Calculated properties

In experiments on Ag2Se (P212121), the band gap is 0.15 eV. GW (G0W0@PBE) gives Ag2Se in Pn-3m a calculated bandgap energy of 2.69 eV. PBE predicts that a 2D sheet of AsSbSTe2 (+1.6% biaxial strain in its plane) has a calculated bandgap energy of 0.78 eV. As measured, Na3Sb (hexagonal, Na3As type, P63/mmc) has a band gap of 1.1 eV (n-type). LAK gives Na3Sb in Pmm2 (at 1 GPa) a calculated bandgap energy of 0.00 eV. r2SCAN predicts that Na2O in Pnma (+1% uniaxial strain along [100]) has a calculated bandgap energy of 2.68 eV. PBE0@PBE predicts that BeZnO2 in P3m1 has a calculated bandgap energy of 4.70 eV. PBEsol0 gives Li2HfMoO6 in R-3 a calculated bandgap energy of 4.19 eV. PBE+D3(BJ) gives ordered GaTe0.25Se0.5S0.25 in P3m1 a calculated bandgap energy of 0.59 eV. PBEsol gives ZrTa2NbN4 in Cmmm a calculated bandgap energy of 0.00 eV. optB88-vdW predicts that Ag2InScO4 in P-3m1 has a calculated bandgap energy of 0.94 eV. HSE06 gives a 2D sheet of ordered TiSTe0.75Se0.25 a calculated bandgap energy of 0.15 eV. PBE gives Zr3GeO8 in I-42m (+1% uniaxial strain along [100]) a calculated bandgap energy of 4.00 eV. In experiments on AlSb (F-43m), the band gap is 1.6 eV. PBE0 predicts that B3 AlSb has a calculated bandgap energy of 2.48 eV. PBEsol predicts that MgPbBi2 in P4/mmm (-1.2% biaxial strain in the (001) plane) has a calculated bandgap energy of 0.00 eV. GW (G0W0@LDA) gives CaMgAsBr in Pmm2 (at 1 GPa) a calculated bandgap energy of 1.82 eV. When InGaO3 (β-Ga2O3 type, C2/m) is measured, the band gap is 3.3 eV (approximate). HSE06+D3(BJ) gives hexagonal InGaO3 in P63/mmc a calculated bandgap energy of 3.24 eV. HSE06@PBE predicts that a 2D sheet of YLuCl6 (+1.5% biaxial strain in its plane) has a calculated bandgap energy of 6.91 eV.